Calculated properties

WN (No. 186) | DFT (PBEsol) | E_form: -0.2 eV atom⁻¹; vs measured: WN (δ, WC-type, P-6m2): formation enthalpy -24.5 kJ/mol, or -0.127 eV/atom (298 K)
Cd₂SSe (No. 156), ε_[0001] = +0.75%, uniaxial | PET-OMAD-S (machine-learned potential) | lowest q = 0 optical phonon frequency ν_opt (minus sign if imaginary): 37.07 cm-1
MnPS3, sheet, +1.5% biaxial strain in its plane | HSEsol | valence band maximum below the vacuum level: 6.5 eV
CdTi₄P₄S (No. 139) | MACE-MPA-0 (machine-learned potential) | elastic constant C44: 8.36 GPa
TaWN₂ (No. 156), ε_biax = -0.8% in the (0001) plane | DFT (PBE) | strain component in the direction normal to (0001): 0.687 %
Ge₃Si (No. 156), ε_[112̄0] = +3.6%, uniaxial | GFN1-xTB (tight binding) | mean atomic volume: 24 Å³/atom
ZrNbN2 (P4/mmm), +3.6% biaxial strain in the (001) plane | DFT (r2SCAN) (remark: without LO-TO splitting) | maximum zone-center phonon frequency (no LO-TO splitting): 516 cm-1
LiCuS (F-43m), at 12 GPa | DFT (PBEsol) | εs: 9
CaF₂ (No. 136) | MACE-MPA-0 (machine-learned potential) | mean atomic volume: 17 Å³/atom; vs measured: CaF2 (Fm-3m): volume 13.58 Å³/atom (diffraction)
Ge2MnTe4, sheet | rev-vdW-DF2 | magnetic moment per atom: 0.4 μ_B/atom
GeBi₃SbTe₇ (No. 156), under 4 GPa | rev-vdW-DF2 | mean atomic volume: 30 Å³/atom
Nb₂Mo₂SSe₇ (No. 156) | DFT (PBE) | near-Fermi-level density of states (DOS, window half-width ≈ 0.4 eV): 0.388 states/eV per atom
SnSi₄C₅ (No. 156) | PET-OMAD-S (machine-learned potential) | lowest q = 0 optical phonon frequency ν_opt (minus sign if imaginary): 99.51 cm-1
TaNbO₅ (No. 10), ε_biax = +2.4% in the (001) plane | DFT (r2SCAN) | strain energy per atom: 2.773 meV/atom | mean in-plane stress σ∥ (positive = tensile): 1.304 GPa
beta-Cu₂P₂O₇ (No. 12), ε_biax = +0.5% in the (100) plane | PBE+U+D3(BJ) (remark: not the ground state) | magnetic moment per atom: 0.2 μ_B/atom
Y₂In₃GaN₆ (No. 25), under 4 GPa | PET-MAD-S 1.6 (machine-learned potential) | mean atomic volume: 13 Å³/atom
W3MoSe6Te2 (Pmm2), +2% uniaxial strain along [001], other dimensions held | PBE+D3(BJ) | average nearest-neighbor distance: 2.571 Å | shortest W nearest-neighbour distance: 2.540 Å | distance from W to its farthest first-shell neighbor: 2.728 Å
Hg₂BiBr (No. 166) | DFT (r2SCAN) | near-Fermi-level density of states (DOS, window half-width ≈ 0.2 eV): 0.412 states/eV per atom | ⟨vF⟩: 6.333 10⁵ m/s
ZrMoN2 (P-3m1) | WC (remark: doubtful: it includes the strain energy of another functional's geometry) | E_form: -1.0 eV atom⁻¹
HfZr5N6 (C2/m), +1% biaxial strain in the (100) plane | DFT (PBE) | near-Fermi-level density of states (DOS, window half-width ≈ 0.4 eV): 0.305 states/eV per atom
Nb2ZrN3 (I4/mmm) | DFT (PBEsol) | mean atomic volume: 11 Å³/atom
PtSSe, 2D form, biaxial strain ε∥ = -2% | LDA+SOC (remark: doubtful) | electron affinity χ: 5.0 eV
SrPbHf2O6 (Amm2), -0.8% uniaxial strain along [010] | HSE06@PBE | calculated band gap: 4.6 eV
TiNbCo₄ (No. 216), ε_biax = +2.4% in the (111) plane | DFT (PBEsol) | a: 6.682 Å | mass per unit volume: 8.392 g cm⁻³ | average nearest-neighbor distance: 2.452 Å | shortest Nb nearest-neighbour distance: 2.724 Å | distance from Nb to its farthest first-shell neighbor: 2.910 Å | strain component in the direction normal to (111): -1.515 %